Calculated properties

Crystal	Space group	System	Method	Remark	Result	measured
wurtzite MgS	P63mc	-	HSE06	-	average volume per atom 22.6 Å³ per atom	MgS (Fm-3m): volume 17.61 Å³/atom (diffraction)
Y2TeO6	I-42m	-	HSE06	-	theoretical VBM–CBM gap 4.06 eV	-
CoW3	Fm-3m	-	PET-OMat-S (machine-learned potential)	-	average volume per atom 15.0 Å³ per atom	-
ordered Ga0.6Al0.4As	I-4m2	+1.5% strain applied along the [100] axis	PBEsol	-	electron band mass 0.06 m₀	-
carbon diselenide (CSe2)	Pbcn	-	evGW@r2SCAN	-	theoretical VBM–CBM gap 5.28 eV	-
RhCo2Ru2Al5	P4/mmm	-	HSE06	-	theoretical VBM–CBM gap 0.00 eV	-
CaZn2Ga	R-3m	-	optB86b-vdW	doubtful	Fermi velocity averaged over the Fermi surface 6.904 10⁵ m/s	-
Co4Pt5Cu	P4/mmm	+3% biaxial strain in the (001) plane	HISS	-	magnetization M 1.06 μB/atom	-